Simulation summary

| formula | space group | system | theory | remark | result | lab value |
|---|---|---|---|---|---|---|
| TaTiSi2 | Pmc21 | - | DFT-PBEsol | - | volume 15 Å³ per atom | - |
| CoB | Cmcm | - | rev-vdW-DF2 | - | computed band gap E_g 0.0 eV | CoB (Pnma): band gap 0 eV (a metal, no gap) |
| RuIr | P-6m2 | - | DFT-PBE | without LO-TO splitting | highest phonon wavenumber at q = 0 (without LO–TO splitting) 217 cm^-1 | - |
| Mn2As | P4/nmm | - | DFT-PBEsol | - | magnetic moment per atom 1.6 μB per atom | - |
| MgZn2S3 | P3m1 | +1% biaxial strain in the (0001) plane | DFT (LDA) | - | volume 20 Å³ per atom | - |
| zinc-blende GaSb | F-43m | - | DFT-PBE | - | G_H 29.20 GPa; aggregate Young's modulus Y (VRH) 71.74 GPa; second-order elastic constant C11 71.48 GPa; second-order elastic constant C12 30.31 GPa; second-order elastic constant C44 36.91 GPa; Poisson's ratio ν_H in the Hill approximation 0.229 | shear modulus 34.2 GPa (isotropic average of measured elastic constants), Young's modulus 85 GPa (polycrystal, 298 K), C11 89.7 GPa (302 K, ultrasonic pulse-echo), C12 41.2 GPa (single crystal, 298 K, adiabatic), C44 43.16 GPa (298 K, ultrasonic wave velocities), Poisson's ratio 0.248 (isotropic average of measured elastic constants) |
| cubic CaTiO3 | Pm-3m | - | PW91 | - | computed band gap E_g 1.9 eV | CaTiO3 (Pnma): band gap 3.4 eV (single crystal) |
| Cs6ZnSnS6 | Cm | +2.4% biaxial strain in the (100) plane | DFT-PBEsol | - | volume 36 Å³ per atom | - |
| Hf2N2S | P63/mmc | -4.5% biaxial strain in the (0001) plane, other dimensions held | HSE06@PBE | - | computed smallest direct gap 3.164 eV | - |
| Sr3CrMn2O9 | R3m | - | DFT-r2SCAN | - | magnetic moment per atom 0.1 μB per atom | - |
| BaPbAl4Te8 | P422 | - | DFT-PBE | doubtful | directionally averaged hole effective mass (harmonic mean) 0.350 m_e | - |
| SnGe | R-3m | -4.5% biaxial strain in the (11-20) plane | PET-OMat-S (machine-learned potential) | - | energy relative to the unstrained structure 33.45 meV atom⁻¹; average in-plane stress (tensile positive) -3.727 GPa | - |
| In4Se3S | P-3m1 | P-3m1 order with 0% unlike pairs | PBE+D3(BJ) | - | computed band gap E_g 0.5 eV | - |
| Sr2HfSnO6 | C2/m | at 4 GPa | DFT-PBEsol | - | effective mass of electrons 0.39 m_e | - |
| Nb4VSi | P4/mcc | - | MACE-MPA-0 (machine-learned potential) | - | volume 17 Å³ per atom | - |
| LiBO2 | I-42d | -1.5% uniaxial strain along [001] | GLLB-SC | - | computed band gap E_g 12.2 eV | unstrained LiBO2 (P21/c): optical gap 7.56 eV (vacuum-UV transmission cutoff) |